DFT results

When the (001) Zr8Au surface (I4/mmm, tetragonal) (film thickness 8.4 Å) is calculated with HISS, the D(E) averaged from about 0.2 eV below to about 0.2 eV above E_F is 0.646 states/eV per atom.
We ran PET-OMat-S (machine-learned potential) on Pd at the Ni position (PdNi) in Co2NiCuAl4 (P4mm, tetragonal) (1 in every 4 substituted) and found that its ΔE_sub is -0.20 eV.
We ran HSE06 hybrid DFT on the (001) Hg3ZrSe2Br6 surface (P2_1/c, monoclinic) (film thickness 6.8 Å) and found that its calculated smallest direct gap is 2.548 eV.
We ran PET-OMat-S (machine-learned potential) on Nb2NiGe2 (C2/m, monoclinic) and found that its shear modulus (VRH average) is 74.70 GPa, its E_Hill is 196.1 GPa, its Poisson's ratio (Hill) is 0.312, its longitudinal sound speed in the polycrystalline material is 5.721 km s⁻¹, its polycrystalline transverse sound velocity is 2.988 km s⁻¹ and its θ_D from elastic constants is 399.4 K.
We ran r2SCAN meta-GGA on the (001) Sc5SnBi4 surface (I4/m, tetragonal) (film thickness 8.9 Å) and found that its calculated VBM–CBM gap is 0.00 eV.
When the (110) HgZnTe2 surface (I-42d, tetragonal) (film thickness 6.7 Å) is calculated with HSE06 hybrid DFT, the calculated VBM–CBM gap is 1.94 eV.
We ran HISS+SOC on the (010) InBi surface (Pmmn, orthorhombic) (film thickness 8.5 Å) and found that its WF is 4.31 eV.
We ran HSE06 hybrid DFT on V substituting for Ta in Sr2ZrTaO6 (P-1) (1 in 4) (remark: doubtful: it includes the strain energy of another functional's geometry) and found that its ΔE_sub is -2.58 eV.
When Nb at the Ta position (NbTa) in TaPt2Ni (Pmmn, orthorhombic) (1 in every 8 substituted) is calculated with HSE06 hybrid DFT, the ΔE_sub is 0.25 eV.
When FeGe2 (P4_2/mnm, tetragonal) is calculated with DFT (PBEsol) (remark: doubtful), the imaginary part of the refractive index at 589 nm is 1.346.
We ran r2SCAN meta-GGA on Zn at the In position (ZnIn) in AgInSe2 (R-3m, rhombohedral) (1 in every 7 substituted) and found that its unit cell dimension a is 3.943 Å, its cell length c is 19.75 Å, its ⟨d⟩ from the doped site to its 6 NNs is 2.705 Å and its ΔV/V (per-atom volumes) is -1.799 %.
When W3MoC4 (P-6m2, hexagonal) is calculated with HISS, the D(E) averaged from about 0.4 eV below to about 0.4 eV above E_F is 0.098 states/eV per atom.
We ran HSE06 hybrid DFT on Bi at the Ge position (BiGe) in Ti3Ge (I4/mmm, tetragonal) (1 in every 9 substituted) and found that its ΔE_sub is 1.44 eV.
When the (110) MgSnBi2 surface (I-42d, tetragonal) (film thickness 14.2 Å) is calculated with DFT (PBEsol), the calculated VBM–CBM gap is 0.16 eV.
When HfSnPt2S8 (Cm) is calculated with DD-r2SCANH, the calculated largest eigenvalue gap in the neighborhood of the Fermi level is 1.591 eV and the calculated gap between the highest occupied and lowest unoccupied levels is 1.591 eV.
We ran HSE06 hybrid DFT on the (101) SrCo2Sb2 surface (I4/mmm, tetragonal) (film thickness 4.0 Å) (remark: doubtful: it includes the strain energy of another functional's geometry) and found that its surface energy per unit area is 0.45 J m-2.
When V5Ir4Pt (P4/mmm, tetragonal) is calculated with SevenNet-l3i5 (machine-learned potential), the lowest q = 0 optical phonon frequency ν_opt (minus sign if imaginary) is 42.76 cm-1.
We ran r2SCAN meta-GGA on Ga substituting for Si in IrPtSi4 (Fddd) (1 in 16) and found that its ΔE_sub is -0.05 eV.
We ran HSE06 hybrid DFT on the (010) Hf2ZrRhAu2Al3 surface (Amm2, orthorhombic) (film thickness 11.6 Å) and found that its calculated VBM–CBM gap is 0.00 eV.
When a two-dimensional crystal of Be2H3BO5 (P1, triclinic) (1 ML) is calculated with HSE12s (remark: doubtful), the E_vac − E_VBM is 5.66 eV.
We ran PBEsol+SOC on Nb substituting for Si in wadsleyite (Mg2SiO4) (Imma) (1 in 4) and found that its net μ_spin per cell is 0.996 μB, its highest spin magnetic moment among all atomic sites is 0.668 μB and its max. abs. orbital moment on a single atom is 0.056 μB.
We ran vdW-DF3-opt1 on the (110) surface of MgTaIr2 (P4/mmm) (6.3 Å film) and found that its D(E) averaged from about 0.2 eV below to about 0.2 eV above E_F is 0.848 states/eV per atom.
When Co at the Ga position (CoGa) in AgCd2GaS4 (Pmn2_1, orthorhombic) (1 in every 4 substituted) is calculated with MACE-MPA-0 (machine-learned potential), the ΔE_sub is 1.90 eV.
We ran DFT (PBEsol) on the (11-20) Ir3Co surface (R-3m, rhombohedral) (film thickness 8.0 Å) and found that its WF is 4.87 eV.
We ran GW (G₀W₀@r2SCAN) on Ni at the S position (NiS) (site 3 of 3) in TiS3 (P2_1/m, monoclinic) (1 in every 24 substituted) and found that its calculated largest eigenvalue gap in the neighborhood of the Fermi level is 1.152 eV and its calculated gap between the highest occupied and lowest unoccupied levels is 1.152 eV. Measurements on TiS3 (P21/m) find an optical gap of 1.07 eV (at an unstated temperature, from the photocurrent's spectrum, on interconnected ribbons).
When SrSbO2Cl (P21/m) is calculated with SCAN+rVV10, the electron band mass is 0.95 mₑ.
We ran DFT-LDA on the (101) Sc2Cu2Sn surface (P4/mbm, tetragonal) (film thickness 9.3 Å) and found that its D(E) averaged from about 0.2 eV below to about 0.2 eV above E_F is 0.797 states/eV per atom.
We ran PBEsol+DMFT on LiLa2FeO6 (R-3, rhombohedral) (remark: not the ground state) and found that its largest long-lived d-shell local moment in the paramagnetic state is 2.825 μB and its maximum equal-time d-shell moment is 3.092 μB.
When Nb2Co7 (C2/m, monoclinic) is calculated with r2SCAN meta-GGA (remark: doubtful), the longitudinal sound speed in the polycrystalline material is 5.758 km s⁻¹, the polycrystalline transverse sound velocity is 2.900 km s⁻¹ and the θ_D from elastic constants is 420.4 K.
When ZnCd3Hg4Te8 (Cm) is calculated with DFT (PBEsol), the mean separation ⟨d⟩ between cadmium and its 4 closest neighbors is 2.817 Å and the mean separation ⟨d⟩ between zinc and its 4 closest neighbors is 2.682 Å.
When a neutral N vacancy defect (VN) (site 1 of 5) in Ga6Al2N5As3 (P1, triclinic) (32-atom supercell, referenced to the pure elements) is calculated with SOGGA (remark: doubtful: it includes the strain energy of another functional's geometry), the defect formation enthalpy ΔH_f is 1.86 eV.
When a neutral H vacancy defect (VH) (site 1 of 3) in LiH3NI (P2_1, monoclinic) (24-site supercell) is calculated with r2SCAN+D3(BJ), the net μ_spin per cell is 1 μB.